Calculated properties

compound, symmetry, system, functional, remark, result, lab value
rhombohedral Sb2TeZn, R3m, "Se_Te, sublattice concentration 1/7", LDA, doubtful: it includes the strain energy of another functional's geometry, substitutional energy -0.38 eV, -
pyrite-type O2Zn, -, "Li_Zn, sublattice concentration 1/16", HSE06, "doubtful: the run may have ended in a false, metastable or unconverged electronic or spin state", computed largest gap near EF 4.444 eV, "O2Zn (Pa-3): band gap 4.5 eV (nanostructure, optical measurement)"
ErAl3C3, P63/mmc, -, HSE06, -, D(E) averaged from about 0.4 eV below to about 0.4 eV above EF 0.006 states/eV per atom; largest local spin magnetic moment μ_spin 2.993 μ_B, -
tetragonal AlI4Na, I-4, "Si_Al, sublattice concentration 1/8", B1WC, -, computed largest gap near EF 2.262 eV; computed occupied-unoccupied gap 1.148 eV; total magnetization of the cell 1 μ_B; largest local spin magnetic moment μ_spin 0.197 μ_B, -
rhombohedral BiPSc2, R-3m, "Hf_Sc, sublattice concentration 1/14", HSE06, -, D(E) averaged from about 0.4 eV below to about 0.4 eV above EF 0.268 states/eV per atom, -
SnNb2O6, C2/c, "(001) surface, 5.6 Å film", r2SCAN, "doubtful: the cells may differ in a second way, such as a distortion that only some of them made, so their differences needn't come from the stated change", computed electronic band gap 3.25 eV, bulk SnNb2O6 (C2/c): band gap 2.3 eV
cubic CoFeNi6, Fm-3m, -, HISS, -, magnetic moment per atom 1.14 Bohr magnetons per atom, -
cubic AlCu4Sc, F-43m, "N_i^×, 24-atom supercell, referenced to the pure elements", r2SCAN, -, E_f 0.27 eV, -